First-principles data

Stillinger-Weber (force field) gives Hg2CdSeTe2 (space group Cm) an atomic volume of 32 Å3/atom.
r2SCAN predicts that ordered BaSe0.25Te0.75 (space group Pmmm) (P = 3 GPa) has an atomic volume of 39 Å3/atom.
PBEsol gives Ba2CuSi (space group R3m) a ρ(300 K) of 70 uOhm cm.
PBEsol gives LuCuNO (space group P4/mmm) a lowest Γ-point phonon frequency excluding acoustic modes (imaginary reported as negative) of 40.87 cm-1.
r2SCAN predicts that EuCuCoP2 (space group I-4m2) has a formation energy of -0.7 eV atom⁻¹.
r2SCAN predicts that CoCuSn2 (space group I-4m2) (remark: doubtful; without LO-TO splitting) has a top zone-centre optical mode of 181 cm-1.
GW (G₀W₀@PBEsol) predicts that Ag3AlGa2O6 (space group C2/m) ([001] axis strained uniaxially by +1%) has a calculated minimum vertical band gap of 2.241 eV.
DD-RSH-CAM predicts that hexagonal GaP (uniaxially strained by +1.6% along [11-20], zero transverse strain) has a calculated band-gap energy of 2.0 eV. As measured, GaP (wurtzite, P63mc) has a band gap of 2.13 eV (nanostructure, 4 K).